DFT results

Within DFT (PBEsol), tetragonal ordered BeGe₀.₅Si₀.₅P₂ (space group I-4) (remark: without LO-TO splitting) is found to have an ω_max(Γ) of 616 1/cm.
Within LDA (VWN), trigonal Hf₂TaSe₄Te₂ (space group P3m1) is found to have a computed energy gap of 0.00 eV.
Within r2SCAN meta-GGA, monoclinic LuInSe₂ (space group Cm) is found to have a V/N of 27.6 Å³/atom.
Within DFT (PBEsol), trigonal ZnNiSb₂ (space group P-3m1) is found to have an electrical resistivity at 300 K of 15.9 μΩ cm.
Within r2SCAN meta-GGA, tetragonal ordered Cs₁.₅Rb₀.₅Te (space group P-4m2) (-0.75% biaxial strain in the (001) plane) is found to have a V/N of 57.7 Å³/atom.
8H-ZnS was studied in r2SCAN meta-GGA, where its lowest q = 0 optical phonon frequency ν_opt (minus sign if imaginary) equals 34.00 1/cm, its mean phonon thermal conductivity κph at a temperature of 300 K equals 26.65 W/mK, its lattice contribution to the thermal conductivity normal to the c axis at 300 K equals 28.12 W/mK, its c-axis κ_lat at 300 K equals 23.70 W/mK and its isotopically pure lattice thermal conductivity κ_pure at 300 K, averaged over x, y and z equals 29.09 W/mK. When ZnS (F-43m) is measured, the thermal conductivity is 27 W/(m K) (300 K). When ZnS (cubic, F-43m) is measured, the thermal conductivity is 27 W/(m K) (single crystal, undoped). When ZnS (wurtzite, P63mc) is measured, the thermal conductivity is 27 W/(m K) (in the basal plane).
orthorhombic WV₃C₄ (space group Amm2) was studied in r2SCAN+SOC, where its computed energy gap equals 0.00 eV.
Within optB86b-vdW, rhombohedral NiPtF₆ (space group R-3) is found to have a largest local spin magnetic moment μ_spin of 1.610 μB.
Within HSE12s, Hf3ZrC2N2 (space group P4mm) (on the lattice of Hf3TiC2N2) is found to have a computed energy gap of 0.00 eV.
rhombohedral ordered Cd₀.₇₅Hg₀.₂₅Te (space group R3m) (+2.25% uniaxial strain along [1-100], other dimensions held) was studied in B3PW91, where its computed energy gap equals 1.02 eV. As measured, Cd0.75Hg0.25Te (alloy, F-43m) has an optical gap of 1.03 eV (film, electrodeposited, annealed at 300 C, optical absorption).
Within r2SCAN meta-GGA, zinc-blende GaSb (space group F-43m) (-3% biaxial strain in the (110) plane) is found to have a lowest q = 0 optical phonon frequency ν_opt (minus sign if imaginary) of 228.8 1/cm, a mean phonon thermal conductivity κph at a temperature of 300 K of 37.53 W/mK and an isotopically pure lattice thermal conductivity κ_pure at 300 K, averaged over x, y and z of 38.67 W/mK. When unstrained GaSb (zincblende, F-43m) is measured, the thermal conductivity is 33 W/(m K) (298 K).
Within optB88-vdW, AgAl2AsSe2 (space group I-4m2) is found to have a lowest q = 0 optical phonon frequency ν_opt (minus sign if imaginary) of 33.43 1/cm.
Within HSE06+D3(BJ), monoclinic Ga₂TeSe₂ (space group Cm) (remark: doubtful: it includes the strain energy of another functional's geometry) is found to have an energy relative to the composition-weighted average of Ga₂Se₃ and Ga₂Te₃ in their C2/m forms of 18.24 meV atom⁻¹.
Within PET-OMat-S+D3(BJ) (machine-learned potential), trigonal ordered Cd₀.₇₅Zn₀.₂₅Se₀.₆₂₅Te₀.₃₇₅ (space group P3m1) is found to have a V/N of 29.3 Å³/atom.
rhombohedral YFeO₃ (space group R-3c) was studied in DFT-LDA, where its net magnetic moment μ equals 0.20 μB per atom.
Within r2SCAN+rVV10, L12 TiIr₃ (at 10 GPa) is found to have a density of electronic states g(E) within roughly 0.2 eV on either side of the Fermi level of 0.614 states/eV per atom and a ⟨vF⟩ of 5.104 10⁵ m/s.
monoclinic ordered Bi₂S₀.₅Se₀.₅Te₂ (space group Pm) was studied in r2SCAN+D3(BJ) (remark: without LO-TO splitting), where its ω_max(Γ) equals 203 1/cm.
hexagonal Sc₇Ti (space group P-6m2) was studied in DFT (PBEsol), where its V/N equals 22.6 Å³/atom.
triclinic Ga₃P₃Te₄Se₂ (space group P-1) was studied in PET-OMAD-S (machine-learned potential), where its bulk modulus B equals 56 GPa.
rhombohedral Na₃HgF₆ (space group R3) (at 16 GPa) was studied in r2SCAN meta-GGA, where its volume strain εV equals -22.06 %.
monoclinic MgRuO₄ (space group P2/c) was studied in DFT (PBEsol), where its bulk modulus B equals 143 GPa.
monoclinic YScAu₂Ga₂ (space group C2/m) was studied in r2SCAN meta-GGA, where its V/N equals 19.5 Å³/atom.
orthorhombic ordered SrSe₀.₂₅S₀.₅Te₀.₂₅ (space group Pmmm) (on the lattice of Ba4SeS2Te) was studied in DD-r2SCANH, where its computed energy gap equals 4.01 eV.
tetragonal HfTa₃In₈ (space group I4/mmm) was studied in DFT (PBEsol), where its formation energy equals 0.02 eV per atom.